r²SCAN+rVV10 predicts that HgRb2Se in Fm-3m, No. 225 has a net moment of 0.0 μB/atom.

the Hubbard-I limit (on PBEsol, with multiplets scaled to measurement) predicts that BiCSm3 in Cmcm, No. 63 has a height of the empty 4f level above the Fermi level of 1.14 eV and a valence of the lanthanide in the Hubbard-I limit of 3.

r²SCAN+rVV10 predicts that SrEu(CO3)2 in Pm (remark: the magnetic order is undecided) has a net moment of 0.7 μB/atom.

DFT-r2SCAN gives CuMn2O6Ra in Cm, No. 8 a largest atomic moment of 2.49 μB, a magnetisation of 0.00 T and a lead of parallel spins over the best other order of -16 meV per magnetic atom.

DFT-PBE gives CaH6Y3 in R-3m, No. 166 a volume of 14 Å³/atom.

DFT-HSE06 gives GeHg2Te4 in I-4, No. 82 a calculated least direct gap of 0.79 eV and a calculated band gap with spin-orbit coupling of 0.49 eV. In experiments on GeHg2Te4 (I-4), the band gap is 0.4 eV (polycrystal, Goldsmid-Sharp estimate from the measured Seebeck maximum).

DFT-HSE06 gives O4SrW in I-42m, No. 121 a net moment of 0.0 μB/atom.

r²SCAN+rVV10 predicts that CuGaSe4Si in I-4, No. 82 has a bulk modulus of 48 GPa.

r²SCAN+rVV10 gives F6KTc in P42/mcm, No. 132 a volume of 16 Å³/atom.

DFT-r2SCAN predicts that Co13La6Pb in I4/mcm, No. 140 has a largest atomic moment of 1.89 μB, a magnetisation of 0.63 T, a size of the spin polarisation at Fermi level of 30 % and a lead of parallel spins over the best other order of 11 meV per magnetic atom.

DFT-r2SCAN gives Pt2VZn in P4/mmm, No. 123 a volume of 14 Å³/atom.

DFT-r2SCAN gives BiCs2F6Rb in P21/c, No. 14 an energy of formation of -2.8 eV/atom.

DFT-r2SCAN predicts that CaGeNi in P213, No. 198 has a net moment of 0.0 μB/atom.

DFT-HSE06 predicts that Na2ReO4Cl in P-4 has a calculated least direct gap of 4.44 eV.

r²SCANh gives NaBi3O4Cl2 in Amm2 a calculated band gap of 3.6 eV. In the lab, NaBi3O4Cl2 (alloy, I4/mmm) shows a band gap of 3.04 eV (UV-vis diffuse reflectance).

DFT-PBE gives CsPt2Se3 in R-3m, No. 166 a volume of 30 Å³/atom.